Computed values

Task: estimate the r2SCAN+SOC result for Nb3MoC4 (space group I4/mmm).
Answer: formation energy per atom -0.49 eV per atom

Q: What does HISS give for cubic RuV7 (space group Im-3m, no. 229)?
A: The electronic DOS in a window of about ±0.2 eV centered on the Fermi energy is 1.054 states/eV per atom.

Task: estimate the ωB97X result for monoclinic PbSr2Ba2GeS8 (space group Pm, no. 6).
Answer: calculated smallest valence-to-conduction band gap at the same k-point 7.132 eV

Task: estimate the r2SCAN result for monoclinic Cs2UO2Cl4 (cesium uranyl chloride) (space group C2/m, no. 12) (+4.5% biaxial strain in the (010) plane).
Answer: lattice parameter along the a axis 12.55 Å, unit-cell parameter b 7.487 Å, unit-cell parameter c 6.143 Å, ρ_calc 3.974 g/cc, ⟨dNN⟩ 2.568 Å and largest Cs–ligand distance in the first coordination shell 3.830 Å
Experimentally, Cs2UO2Cl4 (C2/m) has a = 11.788, b = 7.641, c = 5.769 Å (single crystal, 20 K, single-crystal X-ray diffraction, on the paper's own axes).

Task: estimate the PET-MAD-S 1.6 (machine-learned potential) result for a two-dimensional crystal of ordered HfSe0.75Te1.25 (-0.75% biaxial strain in its plane).
Answer: strain energy 1.028 meV per atom and average in-plane stress (tensile positive) -0.513 N/m

Task: estimate the PET-OMat-S (machine-learned potential) result for orthorhombic Ni2Pt2CoRu3 (space group Pmmm, no. 47).
Answer: bulk modulus K 229 GPa

Q: What does PET-OMat-S (machine-learned potential) give for orthorhombic Ag2Cu3Pt4 (space group Imm2, no. 44) (remark: without LO-TO splitting)?
A: The top zone-centre optical mode is 193 cm-1.

Q: What does PET-OMat-S (machine-learned potential) give for V3Pd (space group Pm-3m)?
A: The min. optical phonon freq. at Γ (imag. as negative) is 138.6 cm-1.

Q: What does optB88-vdW give for Sn2SSe3 (space group C2/m) (C2/m order with 46% unlike pairs) (remark: doubtful: it includes the strain energy of another functional's geometry)?
A: The formation energy per atom is -0.23 eV per atom.

Q: What does r2SCAN give for rhombohedral In4NAs2Sb (space group R3m, no. 160)?
A: The formation energy per atom is -0.06 eV per atom.

Task: estimate the PBEsol result for Cd2Zn2Se3Te (space group C2) (+0.5% biaxial strain in the (001) plane).
Answer: orientationally averaged effective hole mass (harmonic average) 0.157 m₀, strain energy 0.221 meV per atom and avg. in-plane stress (+ = tension) 0.362 GPa

Q: What does r2SCAN give for orthorhombic Hf2LaKO6 (space group Amm2, no. 38) (started as Cm)?
A: The total energy with respect to the Amm2 structure is 0.00 meV per atom.

Q: What does LDA give for tetragonal AlCa2AgTe4 (space group I-42m, no. 121)?
A: The average volume per atom is 35.0 Å^3/atom.

Task: estimate the r2SCAN+D3(BJ) result for V5Se2 (space group I4/mmm) (on the lattice of Nb5Se2).
Answer: electronic DOS in a window of about ±0.2 eV centered on the Fermi energy 1.115 states/eV per atom

Q: What does GW (G0W0 from PBE) give for sphalerite zinc selenide?
A: The calculated smallest valence-to-conduction band gap at the same k-point is 2.363 eV.
In the lab, it shows a band gap of 2.67 eV (300 K, direct).

Q: What does LDA give for BaFe2Se4 (space group I4/m) (+1.5% biaxial strain in the (001) plane) (remark: not the ground state)?
A: The calculated band-gap energy is 0.00 eV.